DFT results

With r²SCAN, we obtain for In2Ga2TeS3Se2 [P1] a heat of formation of -0.67 eV atom⁻¹. With r2SCAN+SOC, we obtain for Ge13C [I-4m2] (-1% (001) biaxial strain) a density of states within about 0.4 eV of the Fermi energy of 0.070 states/eV per atom. Calculations on PbGe2Te3 [Cm] with r²SCAN yield a minimum first-shell distance around Te of 2.792 Å and a maximum distance from Te to its first-shell neighbors of 3.616 Å. With r2SCAN+SOC, we obtain for A-La2O3 (uniaxial strain ε = +0.75% along [1-100]) a mean atomic volume of 16.4 A^3/atom. When unstrained La2O3 (Ia-3) is measured, the volume is 18.62 Å³/atom (diffraction).